Calculated properties

Measurements on La3GaOS5 (Pnma) find a band gap of 2.3 eV (diffuse reflectance). We ran HSE06 hybrid DFT on La3GaOS5 [Pnma] and found that its calculated least direct gap is 2.01 eV and its calculated band gap with spin-orbit coupling is 2.01 eV.

When Y2MgSn2 [P4/mbm] is calculated with r2SCAN meta-GGA, the shear modulus is 46.4 GPa, the Young's modulus is 113 GPa, the Poisson ratio is 0.21, the density is 5.52 g/cm³, the hydrostatic bulk modulus is 65.7 GPa and the universal anisotropy index is 0.37.

We ran r2SCAN meta-GGA on orthorhombic EuCo2Ga3 [Cmcm, No. 63] and found that its interband ε2 (3 eV) is 13 and its interband ε2 (5 eV) is 9.3.

When trigonal TiMo2CoP4 [P-3m1, No. 164] is calculated with r2SCAN meta-GGA, the colour CIELAB (L*) is 75, the colour CIELAB (a*) is -1, the colour CIELAB (b*) is -3 and the colour CIELAB (C*) is 3.

We ran r2SCAN+U shifted to the HSE06 gap on rhombohedral KLi6WO6 [R-3m, No. 166] and found that its refractive index at 589 nm (across c) is 1.93 and its refractive index at 589 nm (along c) is 1.90.

When orthorhombic CuNiSnS4 [Imma, No. 74] is calculated with r2SCAN meta-GGA, the volume is 18.3 Å³/atom.

We ran HSE06 hybrid DFT on Na2CrU2Se6 [C2/m] and found that its calculated band gap is 0.94 eV.

When orthorhombic Li2AcReN4 [Pmn21, No. 31] is calculated with HSE06 hybrid DFT, the calculated band gap is 3.51 eV.

We ran r2SCAN meta-GGA on orthorhombic ScZrSe [Cmcm, No. 63] and found that its nearest neighbours (Sc–Se) is 2.72 Å and its nearest neighbours (Zr–Se) is 2.74 Å.

When rhombohedral BaMg2In4Ga [R-3m, No. 166] is calculated with r2SCAN meta-GGA, the mean Bader charge (Ba) is 1.21 e, the mean Bader charge (Mg) is 1.31 e, the mean Bader charge (In) is -0.89 e and the mean Bader charge (Ga) is -0.26 e.

When CsGaCr2O8 [P-3m1] is calculated with HSE06 hybrid DFT, the calculated band gap is 3.87 eV.

We ran HSE06 hybrid DFT on trigonal CsTc(SO4)2 [P-3, No. 147] and found that its calculated band gap is 2.36 eV.